Formula	Space group	System	Method	Result	experimental value
kesterite Cu2GeS4Zn	I-4	ε_biax = +1% in the (100) plane	DD-PBE0+SOC	calculated Eg^dir 1.640 eV	unstrained Cu2GeS4Zn (I-4): band gap 2.25 eV (single crystal, spectroscopic ellipsometry at room temperature)
francium rubidium silver antimonide (FrRb2Ag3Sb2)	R-3m	-	PBEsol	volume 33.5 Å^3/atom	-